Computed values

Q: What does r2SCAN give for K6OSI2 (Fm-3m, no. 225)?
A: The cell volume per atom is 35 Å³/atom.

Q: What does PBEsol give for Ca2ScNbO6 (R-3, no. 148)?
A: The cell volume per atom is 12 Å³/atom.

Q: What does PBEsol give for Pt2Pd3 (I4/mmm, no. 139)?
A: The cell volume per atom is 15 Å³/atom.

Q: What does PET-OMat-S (machine-learned potential) give for BeO (F-43m, no. 216) (ε_biax = +3% in the (001) plane)?
A: The cell volume per atom is 7 Å³/atom.
Measurements on unstrained BeO (P63mc) find a volume of 6.90 Å³/atom (diffraction).

Task: estimate the r2SCAN+rVV10 result for HfZrSnSe6 (R3).
Answer: cell volume per atom 26 Å³/atom

Task: estimate the LDA result for Rb2TlAsO4 (Imm2, no. 44).
Answer: cell volume per atom 19 Å³/atom

Q: What does MS2 give for VRu2Mg (Fm-3m, no. 225) (at 10 GPa)?
A: The cell volume per atom is 13 Å³/atom.

Q: What does MS-PBEl give for SrAs2S4 (P1, no. 1)?
A: The cell volume per atom is 28 Å³/atom.

Task: estimate the optB88-vdW result for A15 Ta3Au (Pm-3n) (+1% biaxial strain in the (001) plane).
Answer: cell volume per atom 18 Å³/atom
When unstrained Ta3Au (Pm-3n) is measured, the volume is 17.78 Å³/atom (diffraction).

Q: What does r2SCAN+SOC give for ordered In0.5Ga0.5Y2Sb3 (Cm, no. 8)?
A: The cell volume per atom is 35 Å³/atom.

Q: What does PBEsol give for BaZnO2 (Cmcm) (+2% biaxial strain in the (010) plane)?
A: The cell volume per atom is 16 Å³/atom.
Measurements on unstrained BaZnO2 (P3121) find a volume of 16.84 Å³/atom (diffraction).

Task: estimate the PET-OMAD-S (machine-learned potential) result for Ta3Cu (Cmmm, no. 65).
Answer: cell volume per atom 16 Å³/atom

Task: estimate the PBEsol result for D019 Mn3Ge (ε_biax = +2.4% in the (11-20) plane).
Answer: cell volume per atom 12 Å³/atom

Task: estimate the r2SCAN+rVV10 result for La3Fe6Si2Ge (C2/m).
Answer: cell volume per atom 19 Å³/atom

Q: What does N12 give for B4PBiSb2 (R3m)?
A: The cell volume per atom is 17 Å³/atom.

Q: What does GFN1-xTB (tight binding) give for Cu2ZnI4 (I-42m, no. 121) (+2% [100] uniaxial strain)?
A: The cell volume per atom is 33 Å³/atom.

Q: What does HSE06 give for Nb2GaC (R3m, no. 160)?
A: The cell volume per atom is 14 Å³/atom.

Task: estimate the PET-MAD-S 1.6 (machine-learned potential) result for ordered YSc0.5In0.5N2 (P4mm, no. 99) (ε_biax = +2% in the (001) plane).
Answer: cell volume per atom 14 Å³/atom

Task: estimate the PET-OMAD-S (machine-learned potential) result for TaVCSi (P-3m1, no. 164).
Answer: cell volume per atom 12 Å³/atom

Q: What does LAK give for Mg2AuAg (Fm-3m, no. 225) (I4/mmm before relaxation)?
A: The cell volume per atom is 18 Å³/atom.

Q: What does PET-MAD-S 1.6 (machine-learned potential) give for HfTaV (Imma, no. 74)?
A: The cell volume per atom is 18 Å³/atom.

Q: What does r2SCAN+rVV10 give for ordered PbSnSe1.5Te0.5 (Pmmm, no. 47)?
A: The cell volume per atom is 29 Å³/atom.

Q: What does PBEsol give for CsNbI6 (R-3m, no. 166)?
A: The cell volume per atom is 46 Å³/atom.

Task: estimate the PET-OMat-S (machine-learned potential) result for RbZnP (P4/nmm, no. 129).
Answer: cell volume per atom 25 Å³/atom